DFT results

compound & symmetry & case & theory & calculated bandgap energy [eV] & experiment \\
\hline
Zr2CN & P4/mmm, no. 123 & -1.5% biaxial strain in the (100) plane & PBEsol+SOC & 0.00 & - \\
anatase titanium dioxide & I4_1/amd, no. 141 & +2% uniaxial strain along [001] & HSE06 & 3.72 & unstrained TiO2 (anatase, I41/amd): band gap = 3.2 eV \\
In4ScAlN6 & P3m1, no. 156 & - & PBEsol & 0.69 & - \\
lithium bismuthate & R-3c, no. 167 & on the lattice of LiNbO3 & PBE0@PBE & 3.19 & unstrained LiBiO3 (Pccn): optical gap = 1.7 eV (diffuse reflectance) \\
Ag2Cu3Se4 & P-43m, no. 215 & - & LDA & 0.00 & - \\
beta-gallium selenide & P6_3/mmc, no. 194 & - & HSE06@PBE & 1.60 & band gap = 1.98 eV (295 K, optical absorption) \\
antimony sulfobromide & Pnma, no. 62 & - & PBE+D3 & 1.60 & band gap = 2.22 eV \\
ScAlN2 & P3m1, no. 156 & on the lattice of InAlN2 & PBE & 2.90 & - \\
In4SSe2Te3 & - & ultrathin sheet, on the lattice of Sb4SSe2Te3 & HSE06@PBE & 0.84 & - \\
Au3Cu5Sb8 & P-3m1 & -1% biaxial strain in the (0001) plane & r²SCAN & 0.00 & - \\
Zn5Se4Te & I-4m2 & - & LDA & 0.98 & - \\
SnSi2 & P3m1, no. 156 & -3.6% biaxial strain in the (0001) plane, other dimensions held & PBEsol & 0.00 & - \\
SnGeO4 & Cmmm, no. 65 & +0.75% shear strain between [010] and [001] & GLLB-SC & 2.42 & - \\
calcite-type indium borate & - & - & RPBE+U & 3.09 & band gap = 5.4 eV (powder) \\
YScIn2N4 & Cm, no. 8 & +4.5% shear strain between [001] and [010] & GW (G0W0@PBE) & 1.66 & - \\
HgBa2CuO4 & P4/mmm & - & revTPSS & 0.00 & - \\